1. quaternary Heusler MnRhCoSn: r2SCAN meta-GGA lattice constant a 6.144 Å, density 9.608 g/cm³, mean distance to the nearest neighbour 2.660 Å; vs expt.: a = 6.149 Å (powder XRD)
2. Fe₂Pd₃Au intermetallic in P4/mmm, no. 123, ferromagnetic: GGA-PBEsol lattice constant a 2.722 Å, lattice constant c 11.37 Å, density 12.37 g/cm³, mean distance to the nearest neighbour 2.631 Å
3. calcium gold antimonide (CaAu₄Sb₂) in R3̄m, no. 166: r2SCAN meta-GGA lattice constant a 4.692 Å, lattice constant c 25.05 Å, density 11.17 g/cm³, mean distance to the nearest neighbour 2.795 Å
4. Pt₆InAl intermetallic in P4/mmm, no. 123: r2SCAN meta-GGA lattice constant a 3.956 Å, lattice constant c 7.917 Å, density 17.59 g/cm³, mean distance to the nearest neighbour 2.746 Å
5. LiS8 in Cm, at 4.5 GPa: r2SCAN meta-GGA lattice constant a 9.963 Å, lattice constant b 7.231 Å, lattice constant c 6.007 Å, density 2.551 g/cm³, mean distance to the nearest neighbour 1.943 Å, shortest distance from S to its first shell of neighbours 1.875 Å
6. RbGeO in I4/mmm, at 3 GPa: r2SCAN meta-GGA lattice constant a 3.821 Å, lattice constant c 19.32 Å, density 4.100 g/cm³, mean distance to the nearest neighbour 2.094 Å, shortest distance from Ge to its first shell of neighbours 1.765 Å, longest distance from Ge to its first shell of neighbours 1.765 Å
7. HfAuAg in I4mm: GGA-PBEsol lattice constant a 3.510 Å, lattice constant c 8.726 Å, density 14.93 g/cm³, mean distance to the nearest neighbour 2.856 Å
8. D019 Ni₃In, under 12 GPa pressure: r2SCAN meta-GGA lattice constant a 5.173 Å, lattice constant c 4.113 Å, density 10.13 g/cm³, mean distance to the nearest neighbour 2.478 Å, shortest distance from Ni to its first shell of neighbours 2.442 Å, longest distance from Ni to its first shell of neighbours 2.732 Å; vs expt.: Ni3In (DO19, P63/mmc) at ambient pressure: a = 5.33, c = 4.25 Å
9. Ir₃Pd₅ intermetallic in P4/mmm, no. 123: r2SCAN meta-GGA lattice constant a 2.744 Å, lattice constant c 15.57 Å, density 15.70 g/cm³, mean distance to the nearest neighbour 2.728 Å, shortest distance from Pd to another atom 2.724 Å
10. Ru₂NiCuAl₂ intermetallic in P4mm, no. 99, under 5 GPa pressure: r2SCAN meta-GGA lattice constant a 2.935 Å, lattice constant c 17.13 Å, density 8.514 g/cm³, mean distance to the nearest neighbour 2.506 Å
11. Zr₃Se₅Te in R3, no. 146, (0001) biaxial strain, ε = -4.5%: r2SCAN+D3(BJ) lattice constant a 6.318 Å, lattice constant c 19.34 Å, density 5.932 g/cm³, mean distance to the nearest neighbour 2.678 Å, shortest distance from Te to its first shell of neighbours 2.868 Å, longest distance from Te to its first shell of neighbours 2.868 Å
12. rocksalt BaS in Fm3̄m, no. 225, (111) biaxial strain, ε = +1.6%: GGA-PBEsol lattice constant a 6.378 Å, density 4.340 g/cm³, mean distance to the nearest neighbour 3.189 Å, shortest distance from S to its first shell of neighbours 3.189 Å, longest distance from S to its first shell of neighbours 3.189 Å, strain normal to the (111) plane -1.577 %; vs expt.: unstrained BaS (Fm-3m): a = 6.384 Å; unstrained BaS (cubic, Fm-3m): density 4.25 g/cm³ (298 K)
13. L12 PtNi₃ in Pm3̄m, no. 221: GGA-PBEsol lattice constant a 3.599 Å, density 13.22 g/cm³, mean distance to the nearest neighbour 2.545 Å, shortest distance from Ni to its first shell of neighbours 2.545 Å, longest distance from Ni to its first shell of neighbours 2.545 Å; vs expt.: a = 3.65 Å (L1_2)
14. sodium scandium silver chloride (NaScAg₂Cl₆) in R3, no. 146, under 6 GPa pressure: HSE06 hybrid DFT lattice constant a 6.627 Å, lattice constant c 16.77 Å, density 3.878 g/cm³, mean distance to the nearest neighbour 2.476 Å
15. tantalum silicide (Ta₂Si) in I4/mcm, no. 140: r2SCAN meta-GGA lattice constant a 6.172 Å, lattice constant c 5.044 Å, density 13.48 g/cm³, mean distance to the nearest neighbour 2.595 Å, shortest distance from Ta to its first shell of neighbours 2.631 Å, longest distance from Ta to its first shell of neighbours 3.265 Å; vs expt.: a = 6.157, c = 5.039 Å (Al2Cu type, tetragonal), density 13.54 g/cm³ (X-ray)
16. h-WO₃ in P6/mmm, no. 191: HSE06 hybrid DFT lattice constant a 7.370 Å, lattice constant c 3.790 Å, density 6.479 g/cm³, mean distance to the nearest neighbour 1.896 Å, shortest distance from W to its first shell of neighbours 1.895 Å, longest distance from W to its first shell of neighbours 1.898 Å; vs expt.: a = 7.298, c = 3.899 Å (powder, diffraction); WO3 (P21/c): density 7.16 g/cm³ (specific gravity)
17. RhRu₇ intermetallic in P6̄m2, no. 187, under 10 GPa pressure: r2SCAN meta-GGA lattice constant a 4.157 Å, lattice constant c 7.692 Å, density 11.69 g/cm³, mean distance to the nearest neighbour 2.434 Å, mean distance from the Ru site to its first shell of neighbours 2.649 Å
18. chromium hafnium fluoride (CrHfF₆) in I4/mmm, no. 139: GGA-PBEsol lattice constant a 5.630 Å, lattice constant c 8.557 Å, density 4.217 g/cm³, mean distance to the nearest neighbour 1.974 Å, shortest distance from Cr to its first shell of neighbours 1.979 Å, longest distance from Cr to its first shell of neighbours 1.979 Å
19. Ba6MgZn2In3 in Immm: r2SCAN meta-GGA (remark: doubtful: the k-mesh, or the interpolation on it, may be too coarse) lattice constant a 5.940 Å, lattice constant b 8.503 Å, lattice constant c 17.84 Å
20. V3GeC in Cmcm: r2SCAN meta-GGA lattice constant a 3.063 Å, lattice constant b 9.947 Å, lattice constant c 7.822 Å, density 6.617 g/cm³, mean distance to the nearest neighbour 2.121 Å
21. C₆H₈O₄ in P1, no. 1, under 2 GPa pressure: r2SCAN+D3(BJ) lattice constant a 4.222 Å, lattice constant b 4.366 Å, lattice constant c 8.267 Å, density 1.712 g/cm³, mean distance to the nearest neighbour 1.093 Å, shortest distance from O to its first shell of neighbours 0.975 Å; vs expt.: C6H8O4 (P1): a = 4.558, b = 4.747, c = 8.15 Å (293 K, X-ray diffraction, on the paper's own axes)
22. Pb₆STe₅ in C2/m, no. 12: r2SCAN meta-GGA lattice constant a 23.65 Å, lattice constant b 4.558 Å, lattice constant c 7.889 Å, density 7.926 g/cm³, mean distance to the nearest neighbour 3.169 Å, β of the conventional cell 109.5 °
23. AgZnBi intermetallic in C2/m, no. 12, (010) biaxial strain, ε = +2.4%: r2SCAN meta-GGA lattice constant a 8.307 Å, lattice constant b 4.511 Å, lattice constant c 8.334 Å, density 9.027 g/cm³, mean distance to the nearest neighbour 2.745 Å, shortest distance from Bi to its first shell of neighbours 2.865 Å
24. ZrPd₈ intermetallic in I4/mmm, no. 139, under 2 GPa pressure: r2SCAN meta-GGA lattice constant a 8.355 Å, lattice constant c 3.947 Å, density 11.36 g/cm³, mean distance to the nearest neighbour 2.781 Å, shortest distance from Pd to its first shell of neighbours 2.778 Å, longest distance from Pd to its first shell of neighbours 2.798 Å